{"formula": "ytterbium dodecaboride", "sg": "#225", "xc": "r²SCAN", "wavelength (dip in reflectance) [nm]": 460, "reflectance (dip in reflectance) [%]": 32}
{"formula": "C4H7N3O2", "sg": "#14", "xc": "r²SCAN+rVV10", "volume [Å³ per atom]": 8.3, "measured": "volume 8.76 Å³/atom (90 K, diffraction)"}